Simulation summary

| Formula | Space group | Case | Functional | Remark | Result | measured |
|---|---|---|---|---|---|---|
| NiCo<sub>2</sub>Nb | P4/mmm | - | SevenNet-l3i5 (machine-learned potential) | - | formation energy -0.18 eV/atom | - |
| CoLiAs | P4/nmm | (001)-oriented surface, slab thickness = 12.1 Å | PBEsol | - | density of states within about 0.2 eV of the Fermi level 0.756 states/eV per atom | - |
| HfSnGe2O8 | Cmm2 | - | HSE06@PBE | - | calculated widest gap near the Fermi level 3.665 eV; calculated gap between filled and empty levels 3.665 eV | - |
| NiCoFe | Imm2 | - | EAM (force field) | - | shear modulus (Hill average) 53.81 GPa; Young's modulus (Hill average) 144.7 GPa | NiCoFe (alloy, Fm-3m): Young's modulus = 174 GPa (isotropic average from single-crystal sound velocities); NiCoFe (fcc, Fm-3m): shear modulus = 62.1 GPa |
| Cd<sub>2</sub>TeSe | P-4m2 | - | PET-OMat-S+D3(BJ) (machine-learned potential) | - | highest zone-centre vibration of the computed cell 173.3 cm⁻¹; energy of mixing from CdTe and CdSe in the F-43m structure 11.27 meV/atom | - |
| Na<sub>3</sub>HF<sub>2</sub> | C2/m | (001)-oriented surface, slab thickness = 12.7 Å | PBE | - | electron affinity 0.76 eV | - |
| NbSn2 | Fddd | - | PBEsol | - | density of states within about 0.4 eV of the Fermi level 0.525 states/eV per atom | - |
| NiAs-type BiNi | P6<sub>3</sub>/mmc | (10-10)-oriented surface, slab thickness = 7.1 Å | PBEsol | - | work function 4.34 eV | - |
| Pt<sub>3</sub>S<sub>2</sub>Se<sub>4</sub> | C2/m | (010)-oriented surface, slab thickness = 7.4 Å | PBE | - | density of states within about 0.2 eV of the Fermi level 0.404 states/eV per atom | - |
| SnSi<sub>2</sub>Ge<sub>3</sub> | P3m1 | (11-20)-oriented surface, 4.1-Å-thick slab passivated with hydrogen | PBEsol | - | surface energy relative to the bulk and H2 molecules 0.250 J/m² | - |
| Ti<sub>7</sub>C<sub>2</sub>N<sub>5</sub> | C2/m | - | PBE | - | density of states within about 0.4 eV of the Fermi level 0.347 states/eV per atom | - |
| rocksalt MgTe | - | (001)-oriented surface, slab thickness = 9.0 Å | PBE | - | ionization potential 5.04 eV | - |
| Al3GaAs4 | P-43m | - | PW91 | - | bulk modulus 67 GPa | - |
| ZrHf | P-6m2 | - | PBE | - | calculated band gap 0.00 eV | - |
| MgCdZnHgTe4 | Aem2 | - | PBE | - | formation energy -0.48 eV/atom | - |
| wurtzite InSb | - | (10-10)-oriented surface, slab thickness = 4.0 Å | r2SCAN | doubtful: it includes the strain energy of another functional's geometry | surface energy 0.35 J/m2 | - |
| GaTe | - | neutral Ga-on-Te antisite in a sheet, 36-site supercell | PBEsol | doubtful | work function 4.75 eV | - |
| TiWCS | P-6m2 | O substituting for S (next to 6 W), 1 in 8 | PBEsol | - | substitution energy -0.78 eV | - |
| AlGaAsSb | R3m | neutral Sb vacancy, 28-atom cell, μ<sub>i</sub> = μ<sub>i</sub>(pure element) | rSCAN | doubtful: it includes the strain energy of another functional's geometry | formation energy 2.91 eV | - |
| Mg<sub>2</sub>AsH | P4/mmm | Te dopant on an As site, substituted fraction x = 1/8 | r2SCAN | - | density of states within about 0.4 eV of the Fermi level 0.063 states/eV per atom | - |
| AlCuCoTi | Pmm2 | (110)-oriented surface, slab thickness = 6.5 Å | r2SCAN | - | mean distance to the nearest neighbour 2.397 Å; distance between the film's outermost nuclei 4.642 Å; shortest distance between two atoms 2.345 Å | - |
| Cs2KRbS6 | Cm | (010) surface, 11.4 Å film | vdW-DF-cx | - | electron affinity 2.62 eV | - |
| Al<sub>4</sub>B<sub>2</sub>O | Cm | - | PBEsol | - | volume 15.1 Å³/atom | - |
| FeNaAs | P4/nmm | neutral Na vacancy, 24-site supercell | PBE | - | density of states within about 0.4 eV of the Fermi level 0.684 states/eV per atom; spin polarisation near the Fermi level -12.23 %; largest spin moment on one atom 0.316 μB | - |